| Crystal | Symmetry | System | experimental value | Method | Remark | Result |
|---|---|---|---|---|---|---|
| AlCuMn2 | #47 | - | - | WC | - | magnetic moment 1.3 Bohr magnetons per atom |
| (10-10)-oriented wurtzite indium(III) antimonide surface | #186 | thickness t = 4.0 Å | InSb (zincblende, F-43m): electron affinity 4.72 eV (300 K) | DFT-PBEsol | - | CBM depth below vacuum 3.7 eV |
| AlAs2B | #160 | S-for-As substitution (S(As)) (next to 1 B), on 1 of 14 sublattice sites | - | SCAN | - | computed largest energy gap near the Fermi level 0.738 eV; computed energy gap between occupied and unoccupied states 0.000 eV |
| CuGaO8W2 | #3 | neutral W vacancy defect (Vac(W)) (6-fold site), supercell size: 24 atoms | - | DFT-r2SCAN | - | computed largest energy gap near the Fermi level 1.794 eV; computed energy gap between occupied and unoccupied states 0.331 eV |
| gallium(III) nitride (GaN) | - | (10-10) film, thickness ≈ 14 Å, Al substituted for the outermost Ga | - | DFT-PBEsol | - | CBM depth below vacuum 3.8 eV |
| nickel monosilicide (NiSi) | #59 | (110) face, thickness t = 8.8 Å | bulk NiSi (Pnma): band gap 0 eV (a metal, no gap) | DFT-PBEsol | - | computed VBM–CBM gap 0.0 eV |
| FeGaNNi2 | #123 | - | - | DFT (LDA) | - | magnetic moment 0.4 Bohr magnetons per atom |
| GaIn2P3 | #156 | Ge-for-In substitution (Ge(In)) (site 2 of 2), on 1 of 8 sublattice sites | - | DFT (LDA) | doubtful | ΔE_sub 0.9 eV |
| S3SeTaW | #12 | sheet, 2 monolayers | - | r²SCAN+rVV10 | - | cleavage energy 0.4 J/m² |
| HfTe8W | #89 | - | - | MACE-MPA-0 (machine-learned potential) | - | bulk modulus B0 36 GPa |
| Ga2SSe | - | neutral S-on-Se antisite (S(Se)) in a sheet, supercell size: 32 atoms | - | DFT (LDA) | - | CBM depth below vacuum 4.2 eV |
| TiSn3S8 | R-3m | P substituting for S (next to 2 Sn and 1 Ti), 1 in 16 | - | DFT-PBEsol | - | unit-cell parameter a 7.325 angstrom; unit cell dimension c 17.40 angstrom; mean dopant–neighbour distance over the 3 closest atoms 2.584 angstrom; change in average atomic volume 1.514 % |
| ZrNiSi2 | Pmn21 | - | - | PET-OMat-S (machine-learned potential) | - | formation energy per atom -0.6 eV per atom |
| (001)-oriented CN2Zr3 surface | #139 | thickness t = 14.0 Å | - | DFT-PBE | - | E_surf 1.1 J/m² |
| InGaTe5 | I-4 | (100) surface, 7.9 Å film | - | PET-MAD-S 1.6 (machine-learned potential) | - | E_surf 0.2 J/m² |
| (010)-oriented Pt2SSe3 surface | #8 | thickness t = 7.4 Å | - | DFT-PBEsol | - | density of electronic states g(E) within roughly 0.2 eV on either side of the Fermi level 0.605 states/eV per atom |
| niobium oxide phosphate (NbPO5) | #129 | - | - | PBE0@PBE | - | computed VBM–CBM gap 6.1 eV |
| (001)-oriented Al4Ni3 surface | #12 | thickness t = 4.6 Å | - | AM05 | doubtful: it includes the strain energy of another functional's geometry | E_surf 1.8 J/m² |
| (010)-oriented O4TiV surface | #31 | thickness t = 3.7 Å | - | DFT-PBE | - | magnetic moment 0.1 Bohr magnetons per atom |
| SnSi3 | Cmcm | - | - | DFT-PBEsol | - | volume per atom 24 A^3/atom |
| Ca2F6Sr | - | (110) film, ≈10-Å-thick layer, film plane {111} in the underlying cubic frame, outermost F exchanged for Br | - | DFT-PBE | - | CBM depth below vacuum 3.3 eV |
| (100)-oriented C2GeSi surface | #115 | film thickness: 11.0 Å, termination: H | - | SCAN | - | computed VBM–CBM gap 2.2 eV |
| Ti2NbAl9 | C2/m | neutral Nb-on-Ti antisite, 36-atom cell | - | DFT-r2SCAN | - | density of electronic states g(E) within roughly 0.4 eV on either side of the Fermi level 0.306 states/eV per atom |
| (11-20)-oriented C4Ti2WZr surface | #166 | thickness t = 7.8 Å | - | r²SCAN+rVV10 | - | density of electronic states g(E) within roughly 0.2 eV on either side of the Fermi level 0.302 states/eV per atom |